First-principles data

At the r2SCAN level, neutral Nb on the Ta site (Nb_Ta) (site 1 of 3) in monoclinic Ta6Nb5 [C2/m] (33-atom simulation cell) shows a DOS within ~0.4 eV of E_F of 1.307 states/eV per atom.
According to r2SCAN+SOC, triclinic IrTe2 [P-1] has a DOS within ~0.4 eV of E_F of 0.380 states/eV per atom.
According to r2SCAN+rVV10, neutral Ga on the Sn site (Ga_Sn) in tetragonal La5Ga2Sn [I4/mcm] (32-atom simulation cell) has a DOS within ~0.4 eV of E_F of 0.983 states/eV per atom.
At the r2SCAN level, tetragonal SrRuO3 [I4/mcm] shows a DOS within ~0.4 eV of E_F of 0.283 states/eV per atom, a spin polarisation of the electronic states near the Fermi level of -78.19 % and a maximum spin magnetic moment on a single atom of 1.249 μ_B. As measured, SrRuO3 (Pnma) has an ordered moment of 1.4 μB (for Ru, neutron powder diffraction).
At the LDA level, Cd substituting for Co (site 1 of 2) in FeCo2NiSe6 [R3] (1 in 6) shows a DOS within ~0.4 eV of E_F of 0.768 states/eV per atom, a spin polarisation of the electronic states near the Fermi level of -10.29 %, a total spin moment m_s of the cell of 3.553 μ_B and a maximum spin magnetic moment on a single atom of 1.069 μ_B.
At the r2SCAN level, substitutional C on the N site (C_N) (next to 6 Nb) in hexagonal Ta3Nb2N5 [P-6m2] (6.67% C doping) shows a DOS within ~0.4 eV of E_F of 0.204 states/eV per atom.
At the r2SCAN level, substitutional Re on the Al site (Re_Al) in Ta2AlC MAX phase (substituted fraction x = 1/8) shows a DOS within ~0.4 eV of E_F of 0.362 states/eV per atom.
At the rev-vdW-DF2 level, substitutional In on the Mg site (In_Mg) (site 2 of 2) in rhombohedral SrMg2Pt [R3m] (6.25% In doping) shows a DOS within ~0.4 eV of E_F of 0.534 states/eV per atom.
According to r2SCAN, La2Cu9Mn3P7 [P-6] (remark: not the ground state) has a DOS within ~0.4 eV of E_F of 0.212 states/eV per atom, a spin polarisation of the electronic states near the Fermi level of -0.98 % and a maximum spin magnetic moment on a single atom of 4.146 μ_B.
According to HSE06, substitutional Ta on the Zr site (Ta_Zr) (15-fold site) in hexagonal Zr5Ge3 [P63/mcm] (10% Ta doping) has a DOS within ~0.4 eV of E_F of 0.447 states/eV per atom.
At the LAK level, orthorhombic Fe3Ni3Pd2 [Cmmm] shows a DOS within ~0.4 eV of E_F of 0.562 states/eV per atom, a spin polarisation of the electronic states near the Fermi level of -58.23 % and a maximum spin magnetic moment on a single atom of 3.228 μ_B.
At the HSE12s+SOC level, substitutional Pb (Pb_Al) (site 1 of 4) in trigonal Al [P31m] (substituted fraction x = 1/54) (remark: doubtful) shows a DOS within ~0.4 eV of E_F of 0.404 states/eV per atom.
At the LDA level, a neutral Mo vacancy defect (v_Mo) (next to 2 Mo and 6 Nb) in cubic Nb3Mo5 [Im-3m] (32-atom simulation cell) shows a DOS within ~0.4 eV of E_F of 0.679 states/eV per atom.
At the PBEsol level, monoclinic TiSi2 [C2/c] shows a DOS within ~0.4 eV of E_F of 0.283 states/eV per atom.
At the MS-B86bl level, substitutional Na on the Ga site (Na_Ga) in D019 Fe3Ga (substituted fraction x = 1/6) shows a DOS within ~0.4 eV of E_F of 0.635 states/eV per atom, a spin polarisation of the electronic states near the Fermi level of -38.96 %, a total spin moment m_s of the cell of 43.21 μ_B and a maximum spin magnetic moment on a single atom of 2.471 μ_B.
At the r2SCAN level, a neutral Ni vacancy defect (v_Ni) (next to 6 Ag and 6 Ni) in trigonal Ni7Ag2 [P-31m] (27-atom simulation cell) shows a DOS within ~0.4 eV of E_F of 1.083 states/eV per atom, a spin polarisation of the electronic states near the Fermi level of -69.51 % and a maximum spin magnetic moment on a single atom of 0.736 μ_B.
According to BEEF-vdW, trigonal Hf2TaNb3N6 [P3m1] has a DOS within ~0.4 eV of E_F of 0.273 states/eV per atom.
At the MS-PBEl level, substitutional Li on the Ag site (Li_Ag) in tetragonal WPt6Ag [P4/mmm] (substituted fraction x = 1/4) shows a DOS within ~0.4 eV of E_F of 0.654 states/eV per atom.
At the LDA level, Sn substituting for Bi in a sheet of CuZnBi (1 in 8) (remark: doubtful) shows a DOS within ~0.4 eV of E_F of 0.277 states/eV per atom.
According to r2SCAN, PdAu2In [P4/mmm] has a DOS within ~0.4 eV of E_F of 0.388 states/eV per atom.
According to MS-B86bl, a neutral W vacancy defect (Va_W) (14-fold site) in tetragonal Ta2VW3 [P4/mmm] (24-atom simulation cell) has a DOS within ~0.4 eV of E_F of 0.870 states/eV per atom.
According to PBEsol, Cd substituting for In in Y6RuIn2 [P31m] (1 in 6) has a DOS within ~0.4 eV of E_F of 1.229 states/eV per atom.
At the HSEsol level, N substituting for C (site 1 of 2) in Ta4GaC3 [P63/mmc] (5.56% N) shows a DOS within ~0.4 eV of E_F of 0.255 states/eV per atom.
According to r2SCAN+SOC, tetragonal CoSn2 [I4/mcm] has a DOS within ~0.4 eV of E_F of 0.489 states/eV per atom.
According to r2SCAN, neutral Ti on the Pd site (Ti_Pd) in cubic TiPdNi4 [F-43m] (24-atom simulation cell) has a DOS within ~0.4 eV of E_F of 0.874 states/eV per atom.
According to PBEsol, neutral Ge on the Al site (Ge_Al) (next to 6 Al and 8 Co) in orthorhombic Co4Al3Ge [Pmmm] (32-atom simulation cell) has a DOS within ~0.4 eV of E_F of 0.520 states/eV per atom, a spin polarisation of the electronic states near the Fermi level of 25.61 %, a total spin moment m_s of the cell of 6.591 μ_B and a maximum spin magnetic moment on a single atom of 0.493 μ_B.
According to HSE06, neutral Sn on the Au site (Sn_Au) (next to 3 Bi, 2 Cu and 3 Sn) in trigonal Au2Cu2Sn3Bi [P3m1] (32-atom simulation cell) has a DOS within ~0.4 eV of E_F of 0.358 states/eV per atom.
At the HSE06 level, Li substituting for Ag in RhAgF6 [R-3] (1 in 4) shows a DOS within ~0.4 eV of E_F of 0.094 states/eV per atom, a spin polarisation of the electronic states near the Fermi level of -92.78 %, a total spin moment m_s of the cell of 8 μ_B and a maximum spin magnetic moment on a single atom of 1.080 μ_B.
According to rVV10, trigonal NbSn2S3Se3 [P3m1] has a DOS within ~0.4 eV of E_F of 0.280 states/eV per atom.
According to PBEsol, substitutional Mg on the Mo site (Mg_Mo) in tetragonal TaMoN [P4/nmm] (substituted fraction x = 1/8) has a DOS within ~0.4 eV of E_F of 0.344 states/eV per atom.
According to PBEsol, substitutional Mo on the Mn site (Mo_Mn) in monoclinic MnAu3Al2 [C2/m] (substituted fraction x = 1/6) (remark: not the ground state; doubtful) has a DOS within ~0.4 eV of E_F of 0.391 states/eV per atom, a spin polarisation of the electronic states near the Fermi level of -8.48 %, a total spin moment m_s of the cell of 17.47 μ_B and a maximum spin magnetic moment on a single atom of 3.829 μ_B.
At the HISS level, a neutral Sr vacancy defect (v_Sr) in tetragonal Sr2Pd4CuSi3 [P-4m2] (30-atom simulation cell) shows a DOS within ~0.4 eV of E_F of 0.387 states/eV per atom.